Co2 Li1 Zr2 in Immm, #71 (uniaxial strain ε = -3% along [010]) was studied in r2SCAN meta-GGA, where its reflectivity at 589 nm equals 55.81 %, its index of refraction at 589 nm equals 3.394, its imaginary part of the refractive index at 589 nm equals 3.378, its index of refraction at 193 nm equals 0.840 and its imaginary part of the refractive index at 193 nm equals 2.287.

Within HSE06+D3(BJ), Nb1 Pt1 Sn2 Te8 in P2/m, #10 is found to have an electronic density of states near the Fermi level (within about 0.4 eV) of 0.340 states/eV per atom.

bismuthinite (bismuth trisulfide) in Pnma, #62 (uniaxial strain ε = -2% along [001]) was studied in r²SCAN+D3(BJ), where its average volume per atom equals 24.8 Å3/atom. When unstrained Bi2S3 (Pnma) is measured, the volume is 24.91 Å³/atom (diffraction).

Within MACE-MPA-0 (machine-learned potential), In1 Rh1 Ta4 in I422, #97 (remark: doubtful: the cell is unstable against strain in DFT) is found to have an incompressibility of 208 GPa.

Within optPBE-vdW, Cu4Al3 in R3 is found to have an electronic density of states near the Fermi level (within about 0.2 eV) of 0.281 states/eV per atom.

Ba3 O9 Ti2 Zr1 in Amm2, #38 (12 GPa) was studied in r²SCAN-L, where its CBM effective mass equals 0.66 m_e.

Ba2 Co1 N1 Pt1 in P4/mmm, #123 (4 GPa) was studied in r2SCAN meta-GGA, where its a equals 5.565 Å, its c-axis lattice parameter equals 3.519 Å, its D_calc equals 8.269 g/cc and its mean NN distance equals 2.475 Å.

Within B3LYP, C17H15NO4 in P1, #1 ((001)-plane biaxial strain: +2%, cell clamped out of plane) is found to have a calculated bandgap of 3.76 eV.